First-principles data

Calculations on Fe1 Ru3 Si5 W1 (space group P4mm, tetragonal) with vdW-DF-cx (remark: doubtful: it includes the strain energy of another functional's geometry) yield a formation enthalpy of -0.45 eV/atom.
With Hartree-Fock, we obtain for titanite-type CaGe2O5 (space group C2/c, monoclinic) an E_onset (α = 10 μm⁻¹) of 14.58 eV, an optical reflectance for 589 nm light of 4.181 %, a 589 nm refractive index of 1.514, a k at 589 nm of 0.000, a 193 nm refractive index of 1.550 and a k at 193 nm of 0.000.
Calculations on C5H8Te3 (space group C2/c, monoclinic) (at 2 GPa) with TASK yield a calculated direct band gap of 1.172 eV.
Calculations on Ti2Ag (space group I4/mmm) (-2.25% uniaxial strain along [001], other dimensions held) with r2SCAN+D3(BJ) yield an electronic DOS in a window of about ±0.2 eV centered on the Fermi energy of 0.511 states/eV per atom, a mean Fermi velocity ⟨v_F⟩ of 4.047 10⁵ m/s, a total energy per atom referenced to zero strain of 4.055 meV atom⁻¹ and a stress along the uniaxial loading direction (positive for tension) of -3.795 GPa.
With MACE-MPA-0 (machine-learned potential), we obtain for BaCaMnCoO5 (space group I4/mmm) (-1% uniaxial strain along [001]) a total energy per atom referenced to zero strain of 0.494 meV atom⁻¹ and a stress along the uniaxial loading direction (positive for tension) of -1.217 GPa.
Calculations on molybdenum triselenide (space group Imma, orthorhombic) with r²SCAN yield an electronic DOS in a window of about ±0.2 eV centered on the Fermi energy of 0.680 states/eV per atom.
With AM05, we obtain for hexagonal strontium nickelate (space group P63/mmc, hexagonal) (+1.6% biaxial strain parallel to (11-20)) a total energy per atom referenced to zero strain of 4.257 meV atom⁻¹ and a half-trace of the in-plane stress tensor (compression negative) of 3.644 GPa.
Calculations on Ba2MnTeO6 (space group Fm-3m) with MS2 yield a max. atomic spin moment m_s of 4.463 Bohr magnetons. As measured, it has an ordered moment of 4.34 μB (for Mn, 2.1 K, neutron powder diffraction).
Calculations on Ga3 S1 Se2 (space group P3m1, trigonal) (at 4 GPa) with HSE06+D3 yield a calculated band gap of 1.60 eV.
With r²SCAN, we obtain for Ba1 K1 Mo6 Se6 (space group P-6, hexagonal) a mean atomic volume of 22.9 Å³/atom.
Calculations on In2 Mg2 O5 (space group P63/mmc, hexagonal) with PBEsol+D3 (remark: doubtful) yield a direction-averaged hole mass m_h (harmonic mean) of 3.572 m_0.
With PET-OMat-S (machine-learned potential), we obtain for Fe5Sn2Si (space group Cmmm) (remark: not the ground state) a mean atomic volume of 13.4 Å³/atom.
With HSE06, we obtain for Cl6 Mg2 Mn1 (space group C2/m, monoclinic) (spins antiparallel between neighbouring (010) planes) a calculated band gap of 5.01 eV.
Calculations on C1 Ta1 V2 (space group Cmcm, orthorhombic) with r²SCAN yield a mean atomic volume of 11.8 Å³/atom.
With HSE06, we obtain for CaLaSe2 (space group P4/mmm) (-1.5% biaxial strain in the (001) plane) a mean atomic volume of 26.5 Å³/atom.
Calculations on Pt2TiTeSe5 (space group Cm) with PBEsol yield a mean atomic volume of 21.3 Å³/atom.
Calculations on Cd1 Se3 Te2 Zn4 (space group Cm, monoclinic) (+1.6% biaxial strain parallel to (001)) with r²SCAN yield a mean atomic volume of 26.5 Å³/atom.
With PBEsol, we obtain for Ag2 Ir1 Mn3 (space group Pm, monoclinic) a theoretical density of 10.92 g cm⁻³, an average nearest-neighbour interatomic distance of 2.634 Å, a length of lattice vector a of 4.627 Å, a length of lattice vector b of 4.521 Å, a unit-cell parameter c of 4.761 Å and a lattice angle β of the conventional cell of 119.0 degrees.
With HSEsol+SOC, we obtain for NiAs-type aluminum arsenide (space group P63/mmc, hexagonal) a calculated band gap of 0.00 eV. In the lab, AlAs (zincblende, F-43m) shows a band gap of 2.15 eV (300 K, indirect).
Calculations on NpB2 (space group P6/mmm) with PBEsol yield a length of lattice vector a of 3.020 Å, a unit-cell parameter c of 3.957 Å, a theoretical density of 13.74 g cm⁻³ and an average nearest-neighbour interatomic distance of 2.041 Å. As measured, it has a = 3.165, c = 3.975 Å (hexagonal) and a density of 12.47 g/cm³ (hexagonal, theoretical density).
Calculations on zirconium monoboride (space group Pnma, orthorhombic) with r²SCAN yield an elastic-constant Debye temperature T_D of 662.5 K.
Calculations on Cr1 Fe1 Ir2 (space group Pmmm, orthorhombic) (+2% biaxial strain parallel to (001)) with r²SCAN (remark: doubtful) yield an orbital magnetic moment μ_L of the most magnetic species of 0.083 Bohr magnetons, a total energy per atom referenced to zero strain of 24.04 meV atom⁻¹ and a half-trace of the in-plane stress tensor (compression negative) of 10.39 GPa.
Calculations on Nb2 O12 Y5 (space group C2/m, monoclinic) (+2% biaxial strain parallel to (001)) with PBEsol yield an electronic DOS in a window of about ±0.4 eV centered on the Fermi energy of 0.086 states/eV per atom, a total energy per atom referenced to zero strain of 9.006 meV atom⁻¹ and a half-trace of the in-plane stress tensor (compression negative) of 5.596 GPa.
With PBEsol, we obtain for B1 Li1 Se2 (space group I-42d, tetragonal) a formation enthalpy of -0.57 eV/atom.